Simulation summary

With MN15, we obtain for post-perovskite magnesium metagermanate (-1% equibiaxial strain in (001)) a calculated band gap of 7.33 eV. Experimentally, unstrained MgGeO3 (Pbca) has an optical gap of 5.68 eV (polycrystal, 295 K, diffuse reflectance). Calculations on Ti4AgAl5 (P4/mmm) with sX-LDA yield a calculated band gap of 0.00 eV. Calculations on Pd5Ag2Te (I4mm) (-1.2% uniaxial strain along [001]) with HSE06 yield a calculated band gap of 0.00 eV. Calculations on Ba3Sc2ZrO9 (P-3m1) with vdW-DF-cx yield a calculated band gap of 0.00 eV.